Computed values

AuFeOTe [Cmme] (ε_biax = -2.25% in the (001) plane, all other strains zero) was studied in DFT (PBE) (remark: doubtful: the average over energy may be far from the value at the Fermi level itself, and can even change the other way), where its near-Fermi-level density of states (DOS, window half-width ≈ 0.4 eV) equals 0.714 states/eV per atom.

Cd7S5Se2 [I-4m2] was studied in DFT (PBEsol), where its harmonic average of the effective mass of holes over crystal directions equals 0.242 m0.

L12 TiPd3 (cell parameters taken from FePd3) was studied in DFT (PBEsol) (remark: doubtful), where its near-Fermi-level density of states (DOS, window half-width ≈ 0.2 eV) equals 0.299 states/eV per atom.

Ti4PtSi3 [Pm] was studied in SevenNet-l3i5 (machine-learned potential), where its lowest Γ-point phonon frequency excluding acoustic modes (imaginary reported as negative) equals 93.33 cm-1.

Within DFT (r2SCAN), AlTaO4 [C2/m] (uniaxially strained by -1.5% along [010]) is found to have a mean atomic volume of 11.7 Å³ per atom. Measurements on unstrained AlTaO4 (C2/m) find a volume of 11.73 Å³/atom (diffraction).

wurtzite GaN [P63mc] was studied in DFT (PBE), where its ε_∞ (isotropic average) equals 5.779 and its static refractive index n(0) averaged over directions equals 2.404. Experimentally, it has an electronic permittivity of 5.35 and a refractive index of 2.33 (hexagonal, at 1240 nm, at 1 eV).

Within DFT (PBEsol), SnZnSeTe [R3m] is found to have a length of lattice vector a of 4.082 Å, a cell length c of 20.23 Å, a theoretical density of 6.666 g/cc and a nearest-neighbor distance averaged over all atoms of 2.811 Å.

GaAlO3 [R3c] (ε_biax = +2.4% in the (0001) plane, all other strains zero) was studied in DFT (PBEsol), where its nearest-neighbor distance averaged over all atoms equals 1.920 Å, its shortest O–neighbor distance in the first coordination shell equals 1.913 Å and its distance from oxygen to the furthest atom in its first coordination sphere equals 2.124 Å.

Within DFT (PBE), diamond (C) is found to have a Voigt-Reuss-Hill Poisson ratio ν_VRH of 0.074, an empirical Vickers hardness estimate of 78.20 GPa, a polycrystalline longitudinal elastic wave velocity v_l of 17.94 km s⁻¹, an isotropic aggregate V_S of 12.17 km s⁻¹ and a θ_D from the mean sound velocity of 2212 K. Experimentally, C (Fd-3m) has a Poisson's ratio of 0.07 (diamond, 298 K), a hardness of 8000 kgf/mm² (diamond), a longitudinal speed of sound of 18350 m/s (diamond, 293 K), a transverse speed of sound of 12.304 km/s (cubic, 0 K) and a Debye temperature of 2240 K (diamond, from elastic constants).

Ba3ZrTi2O9 [P4mm] was studied in DFT (PBE) (remark: doubtful: it includes the strain energy of another functional's geometry), where its formation energy from the elements equals -3.13 eV atom⁻¹.

CoPtNi2 [P4mm] was studied in DFT (PBE), where its length of lattice vector a equals 2.635 Å, its cell length c equals 7.057 Å, its theoretical density equals 12.59 g/cc and its nearest-neighbor distance averaged over all atoms equals 2.521 Å.

ZrCu [P4/nmm] was studied in EAM (force field), where its mean atomic volume equals 16.5 Å³ per atom.